DFT results

Calculations on ferroelectric LiNbO3 (R3c) (started as Cc) with HSE06@PBE yield a calculated minimum direct energy gap of 5.516 eV. In experiments on it, the smallest direct gap is 4.0 eV (single crystal, 298 K, direct transition).
Calculations on InN2Y (C2/m) (uniaxial [100] strain of +2%, laterally clamped) with DFT-PBE yield a calculated minimum direct energy gap of 0.495 eV.
With PBE0, we obtain for Lu2CH2 (I-4m2) a calculated minimum direct energy gap of 2.823 eV.
Calculations on C2SiTi (P3m1) with revPBE yield a calculated minimum direct energy gap of 1.392 eV.
With DFT-HSE06, we obtain for Mo2Se3Te5W2 (P3m1) a calculated minimum direct energy gap of 1.020 eV.
Calculations on In3N4Sc (Cm) (in the In3GaN4 lattice) with DFT-HSE06 yield a calculated minimum direct energy gap of 2.003 eV.
With B3LYP, we obtain for Al2N3Sc (Cm) (in the GaAl2N3 lattice) a calculated minimum direct energy gap of 5.561 eV.
Calculations on Ge2SiN4 (Pm) with B3LYP yield a calculated minimum direct energy gap of 5.138 eV.
With GW (G0W0@PBE), we obtain for rock-salt ZnO (Fm-3m) (+1.5% shear strain between [110] and [001]) a calculated minimum direct energy gap of 2.908 eV. Experimentally, unstrained ZnO (wurtzite, P63mc) has a band gap of 3.37 eV.
Calculations on Zn6S2Se3Te (P3m1) with HSE06@PBE yield a calculated minimum direct energy gap of 1.173 eV.
With HSE03, we obtain for AlAs6In7P2 (Pm) (under an applied pressure of 6 GPa) a calculated minimum direct energy gap of 1.051 eV.
With SCAN, we obtain for CaF2Na2O (P4/mmm) (-0.5% equibiaxial strain in (001)) a calculated minimum direct energy gap of 2.467 eV.
Calculations on AsO6PbTa (P312) with HSE06@PBE yield a calculated minimum direct energy gap of 2.786 eV.
With DFT-HSE06, we obtain for titanium dioxide (P3221) (-0.8% strain applied along the [1-100] axis) a calculated minimum direct energy gap of 5.140 eV. Experimentally, unstrained TiO2 (anatase, I41/amd) has a smallest direct gap of 3.5 eV.
Calculations on zinc-blende boron phosphide with PBE+SOC yield a calculated minimum direct energy gap of 3.355 eV. As measured, BP (F-43m) has a smallest direct gap of 4.25 eV (film, photo- and electroreflectance).
Calculations on layered lithium cobalt oxide (R-3m) with PBE+U yield a calculated minimum direct energy gap of 2.577 eV.
Calculations on Li6AsPO8 (P23) with DFT (LDA) yield a calculated minimum direct energy gap of 4.594 eV.
With HSE06@PBE, we obtain for monoclinic Ba2BiO6Ta a calculated minimum direct energy gap of 3.749 eV. Measurements on Ba2BiO6Ta (R-3) find a band gap of 3.2 eV (film, 40 nm, optical absorption).
Calculations on C6Si5Sn (P3m1) with GLLB-SC yield a calculated minimum direct energy gap of 3.215 eV.
Calculations on KAgBr2 (P-3m1) with PBE+D3(BJ) yield a calculated minimum direct energy gap of 2.178 eV.
With DFT-PBEsol, we obtain for Al2As2GaP (Cm) (-2.25% equibiaxial strain in (001), other strain components zero) a calculated minimum direct energy gap of 1.381 eV.
With DFT-PBE, we obtain for Al3AsPSb (Cm) a calculated minimum direct energy gap of 0.956 eV.
Calculations on alpha-cristobalite silica (P41212) with PBE0@PBE yield a calculated minimum direct energy gap of 8.171 eV. In the lab, SiO2 (P42/mnm) shows an optical gap of 8.75 eV (single crystal, 290 K, optical absorption threshold).
With HSE06@PBE, we obtain for scheelite hafnium germanate (+0.75% strain applied along the [110] axis) a calculated minimum direct energy gap of 5.895 eV.